{"formula": "BaO3Sn", "sg": "P21/m", "xc": "HSE06", "average volume per atom [A^3/atom]": 21.2, "measured": "BaO3Sn (Pm-3m): volume = 13.87 Å³/atom (diffraction)"}
{"formula": "cubic Br3CsPb", "sg": "Pm-3m", "case": "under uniaxial strain of +1% in the [110] direction", "xc": "LDA", "average volume per atom [A^3/atom]": 38.8, "measured": "unstrained Br3CsPb (Pm-3m): volume = 40.45 Å³/atom (diffraction)"}
{"formula": "AsIrLaPRu", "sg": "Imm2", "xc": "r²SCAN+SOC", "average volume per atom [A^3/atom]": 18.7}
{"formula": "MnPtO4", "sg": "C2/m", "xc": "r²SCAN+D3(BJ)", "average volume per atom [A^3/atom]": 11.2}
{"formula": "OSr", "sg": "P63/mmc", "case": "ε_biax = +1% in the (11-20) plane", "xc": "PBEsol", "average volume per atom [A^3/atom]": 16.9, "measured": "unstrained OSr (Fm-3m): volume = 17.19 Å³/atom (298 K, diffraction)"}
{"formula": "AlN", "sg": "Fm-3m", "case": "-0.75% uniaxial strain along [001]", "xc": "CHGNet 0.3.0+D3(BJ) (machine-learned potential)", "average volume per atom [A^3/atom]": 8.1, "measured": "unstrained AlN (P63mc): volume = 10.43 Å³/atom (diffraction)"}
{"formula": "MgSe2Te4Zn5", "sg": "P3m1", "case": "ε_biax = +2.4% in the (0001) plane", "xc": "PBEsol", "average volume per atom [A^3/atom]": 27.7}
{"formula": "Ir3Pd5", "sg": "C2/c", "xc": "vdW-DF2", "average volume per atom [A^3/atom]": 16.5}